Simulation summary

1. monoclinic Ce2AuN2Br [P21/m]: r2SCAN net magnetic moment μ 0.00 Bohr magnetons per atom
2. SeSCl2 [R3]: r²SCAN+D4 density 2.03 g/cm^3
3. tetragonal SrTi2Sb2O [P4/mmm]: PBEsol+DMFT at 600 K with a fixed double counting, paramagnetic energy gap from paramagnetic DMFT 0.0 eV, DMFT mass enhancement 1.4, Sommerfeld coefficient γ per formula unit from DMFT 11.9 mJ/(mol K²), highest DMFT-calculated instantaneous local moment along the quantization axis 1.54 μ_B, largest PM-state long-lived site magnetic moment along one axis calculated with DMFT 0.3 μ_B
4. double perovskite Sr2NiReO6: r2SCAN density 7.08 g/cm^3, decomposition energy ΔEd (compound minus competing phases) 8 meV per atom, cohesion energy 5.61 eV atom⁻¹, electronic density of states at the Fermi level N(EF) 0.22 per eV per atom
5. Bi2Sb2Te3 [R-3m]: PBE theoretical energy gap 0.00 eV
6. rhombohedral LaH2Br [R-3m]: HSE06 theoretical minimum direct energy gap 3.51 eV
7. monoclinic C4H2O2SCl2 [C2/c]: r²SCAN+D4 volume 15.0 Å^3/atom [lab value: volume = 15.96 Å³/atom (296 K, diffraction)]
8. tetragonal CsAgO [I4/mmm]: r2SCAN volume 27.2 Å^3/atom [lab value: volume = 26.96 Å³/atom (diffraction)]
9. triclinic Li2Mg(CO3)2 [P-1]: PBE0 volume 9.4 Å^3/atom
10. MnPdP [P-62m]: r2SCAN bulk elastic modulus 128 GPa
11. hexagonal GdNiSi [P-6m2]: r2SCAN net magnetic moment μ 2.46 Bohr magnetons per atom
12. tetragonal Cs2Au2Sn [I-42d]: r2SCAN volume 37.7 Å^3/atom